Calculations on Co3 Mg1 O4 (Amm2) with DFT-r2SCAN (remark: not the ground state) yield an atomic volume of 12.3 A^3/atom.
With DFT-PBE, we obtain for Ba2 I2 O1 (Cmmm) (+1% uniaxial deformation along [010]) an atomic volume of 36.3 A^3/atom.
With DFT-PBEsol, we obtain for Ag3 Nb1 Se4 (P4̄3m) an atomic volume of 28.1 A^3/atom.
Calculations on Au1 In1 Mn1 Zr1 (P4mm) with PET-OMat-S (machine-learned potential) yield an atomic volume of 19.3 A^3/atom.
Calculations on Au1 Zr2 (I4/mmm) with DFT-PBE yield an atomic volume of 21.3 A^3/atom. Experimentally, it has a volume of 20.52 Å³/atom (diffraction).
Calculations on ordered Ga₀.₇₅Al₀.₂₅P (R3m) with PET-MAD-S 1.6 (machine-learned potential) yield an atomic volume of 20.3 A^3/atom.
Calculations on AuIn (P4/mmm) (+1% uniaxial strain along [001]) with MACE-MPA-0 (machine-learned potential) yield an atomic volume of 21.1 A^3/atom.
Calculations on La4CuCoO8 (Cmmm) with PBE+U yield an atomic volume of 14.7 A^3/atom.
With DFT-PBE, we obtain for B1 C1 Fe1 (P6₃mc) an atomic volume of 8.1 A^3/atom.
With rSCAN, we obtain for kalsilite KAlSiO₄ (P31c) an atomic volume of 14.3 A^3/atom. Experiment gives KAlSiO4 (P31c) a volume of 14.32 Å³/atom (diffraction).
With PBE+D3(BJ), we obtain for Br1 Cu1 Mg1 P1 (R3m) an atomic volume of 20.0 A^3/atom.
Calculations on RuRhCo2 (P3m1) (+0.75% biaxial strain in the (0001) plane) with PET-OMat-S (machine-learned potential) yield an atomic volume of 12.7 A^3/atom.
With rev-vdW-DF2, we obtain for O2 Pb1 Sn1 (P4mm) an atomic volume of 19.0 A^3/atom.
With DFT-PBEsol, we obtain for Cl1 P2 Sr1 Ta1 (Ima2) an atomic volume of 22.8 A^3/atom.
With PET-OMAD-S (machine-learned potential), we obtain for zinc blende ZnS (F-43m) (-2% biaxial strain in the (001) plane) an atomic volume of 18.9 A^3/atom. Experimentally, unstrained ZnS (F-43m) has a volume of 19.09 Å³/atom (diffraction).
With r2SCAN+rVV10, we obtain for In2 N1 P1 (P4̄m2) an atomic volume of 20.1 A^3/atom.
Calculations on B20 CoSi (-1% uniaxial deformation along [001]) with PET-OMat-S (machine-learned potential) yield an atomic volume of 10.8 A^3/atom.
With DFT-r2SCAN, we obtain for Co3 O6 Pd2 Pt1 (C2/m) (under biaxial strain of +1.5% in the (010) plane) an atomic volume of 10.4 A^3/atom.
Calculations on O4 Si1 Zr1 (C222₁) with SevenNet-0 (machine-learned potential) yield an atomic volume of 21.6 A^3/atom. Measurements on O4 Si1 Zr1 (I41/amd) find a volume of 10.97 Å³/atom (diffraction).
With PBE+D3(BJ), we obtain for B3 In1 N4 (Pmm2) an atomic volume of 11.2 A^3/atom.
Calculations on Ta3 V8 W1 (R3m) (under biaxial strain of +2.4% in the (0001) plane) with PET-OMat-S (machine-learned potential) yield an atomic volume of 15.2 A^3/atom.
Calculations on CuPt-ordered In2PAs (R3m) (-1% uniaxial strain along [0001]) with DFT-PBEsol yield an atomic volume of 26.6 A^3/atom.
With DFT-PBE, we obtain for Al1 Bi1 O4 (P3₁21) an atomic volume of 16.7 A^3/atom.
Calculations on S1 Se3 Ta1 W1 (P3m1) with PBE+D3(BJ) yield an atomic volume of 19.9 A^3/atom.
Calculations on ordered Sn₀.₅Ge₀.₅Te (R3̄m) (under biaxial strain of +0.8% in the (0001) plane) with DFT-r2SCAN yield an atomic volume of 29.7 A^3/atom.
With DFT-PBEsol, we obtain for Ca1 Co2 Se4 (Fd3̄m) an atomic volume of 20.7 A^3/atom.
With DFT-PBE, we obtain for Al2 Ce1 Ga2 (I4/mmm) an atomic volume of 19.8 A^3/atom.
Calculations on cubic CdTe with PBE+D3(BJ) yield an atomic volume of 35.0 A^3/atom. As measured, CdTe (F-43m) has a volume of 34.01 Å³/atom (diffraction).
With GFN1-xTB (tight binding), we obtain for 4H-SiC (under biaxial strain of +4.5% in the (0001) plane) an atomic volume of 12.2 A^3/atom. Measurements on unstrained SiC (R3m) find a volume of 10.36 Å³/atom (diffraction).
With DFT-r2SCAN, we obtain for HfTiV2S8 (Cmm2) an atomic volume of 19.6 A^3/atom.
Calculations on α-PbO2-type SnO₂ (-2.25% uniaxial deformation along [100]) with vdW-DF-cx yield an atomic volume of 12.0 A^3/atom. As measured, unstrained SnO2 (P42/mnm) has a volume of 11.92 Å³/atom (diffraction).
Calculations on Pb2ZrSnO6 (Pmm2) with SevenNet-l3i5 (machine-learned potential) yield an atomic volume of 14.7 A^3/atom.